crystal & space group & method & remark & log-log slope of magnetic moment versus volume & bulk modulus of elasticity [GPa] & expt. \\
\hline
MgVCoRu & F-43m & r2SCAN meta-GGA & - & 9.53 & 166 & - \\
Fe2AuAl & I4/mmm & r2SCAN meta-GGA & - & 0.57 & 152 & - \\
FeCo2 & Cmcm & r2SCAN meta-GGA & - & 0.42 & 200 & - \\
BaTiCuAs2 & I-4m2 & r2SCAN meta-GGA & - & 2.09 & 61.3 & - \\
Gd3InO6 & Cmc21 & r2SCAN meta-GGA & - & 0.02 & 134 & - \\
Ti3Se4 & C2/m & r2SCAN meta-GGA & - & 1.87 & 68.3 & - \\
Ti2Fe4Ga3 & P-3m1 & r2SCAN meta-GGA & - & 2.24 & 123 & - \\
FeIrO4 & P2/c & r2SCAN+U & - & 0.46 & 200 & - \\
TiCrSb & Pnma & r2SCAN meta-GGA & - & 1.37 & 92.8 & - \\
GdAgGe & P-62m & r2SCAN meta-GGA & - & 0.01 & 87.3 & - \\
Sc5ZrIn6 & Immm & r2SCAN meta-GGA & - & 0.44 & 74.0 & - \\
Cr3Rh7 & C2/m & r2SCAN meta-GGA & - & 1.55 & 222 & - \\
Ni4Rh3 & C2/m & r2SCAN meta-GGA & - & 1.14 & 227 & - \\
MnFeRh4Al2 & P4/mmm & r2SCAN meta-GGA & - & 0.24 & 210 & - \\
YSc3Fe & Pm-3m & r2SCAN meta-GGA & - & 6.60 & 55.3 & - \\
CuCo3(PO4)4 & Pm & r2SCAN+U & - & -0.06 & 57.4 & - \\
SnIrO4 & Cmmm & r2SCAN meta-GGA & - & 0.45 & 230 & - \\
Sr2RuTaO6 & Fm-3m & r2SCAN meta-GGA & - & 0.02 & 191 & - \\
MgFeIr4Ga2 & P4/mmm & r2SCAN meta-GGA & - & 0.29 & 230 & - \\
Mn2CrSe3S & Cm & r2SCAN meta-GGA & - & 0.34 & 57.1 & - \\
Ce11O20 & P-1 & r2SCAN+U & - & 0.16 & 162 & - \\
hcp Co & P63/mmc & r2SCAN meta-GGA & - & 0.51 & 231 & bulk modulus 190.2 GPa \\
TbFeO3 & Pnma & r2SCAN+U & 4f moments left out & 0.12 & 196 & bulk modulus 181 GPa (orthorhombic perovskite, powder, synchrotron XRD in diamond anvil cell) \\
VMo5Cr4 & P4/mmm & r2SCAN meta-GGA & - & 10.8 & 231 & - \\